Calculated properties

We ran r²SCAN on CoSi2 (space group Cmce) and found that its electron-phonon interaction constant lambda is 0.164 and its electronic mean free path at room temperature is 20.16 nm.
When Ba2P (space group I4/mmm) is calculated with r²SCAN, the lowest zone-center optical phonon frequency (negative if imaginary) is -28.05 cm^-1.
We ran r2SCAN+D3(BJ) on TlSiS3 (space group P-31m) and found that its conduction-band effective mass is 0.18 m0.
When Cs2Be2Br5Cl (space group Cm) is calculated with optPBE-vdW, the calculated band gap is 4.8 eV.
We ran DD-RSH-CAM+SOC on Mg2Al2S3Te2 (space group P-3m1) and found that its calculated band gap is 3.2 eV.
We ran Stillinger-Weber (force field) on Cd6Se3Te2S (space group P31m) and found that its K_0 is 50 GPa.
When LuInSb2O8 (space group Cm) is calculated with GGA-PBEsol (remark: doubtful), the hole effective mass m_h* harmonically averaged over directions is 7.105 m0.
We ran r²SCAN on Sr4GeTeI2 (space group P2/m) (remark: doubtful) and found that its hole effective mass m_h* harmonically averaged over directions is 0.477 m0.
When BaMgBiBr (space group R-3m) is calculated with r²SCAN, the conduction-band effective mass is 0.22 m0.
When TiMoS4 (space group R3m) is calculated with LDA, the lowest zone-center optical phonon frequency (negative if imaginary) is 39.69 cm^-1.
When TaV5W2 (space group I4/mmm) is calculated with r²SCAN, the mean atomic volume is 14 Å3/atom.
We ran r²SCAN on Li2CdI4 (space group P-42m) (-1.2% equibiaxial strain in (001)) and found that its static dielectric constant ε_0 is 6.
We ran HSE on Sr2Ca2As2S (space group I4/mmm) and found that its calculated lowest direct band-gap energy E_dir is 1.446 eV.
When Rb2SBr4I2 (space group C2/m) is calculated with HSE (remark: doubtful), the hole effective mass m_h* harmonically averaged over directions is 1.061 m0.
When triclinic CuWO4 is calculated with HISS (remark: not the ground state), the calculated band gap is 3.9 eV. Experiment gives it a band gap of 2.3 eV (triclinic, wolframite-related, 300 K, optical absorption).
We ran GGA-PBEsol on BaCaGa (space group I4mm) and found that its lowest zone-center optical phonon frequency (negative if imaginary) is 81.68 cm^-1, its phonon-limited basal-plane resistivity at room temperature is 33.32 μΩ·cm, its ρ_ph(300 K) along c is 65.19 μΩ·cm, its electron-phonon interaction constant lambda is 0.397 and its electronic mean free path at room temperature is 5.319 nm.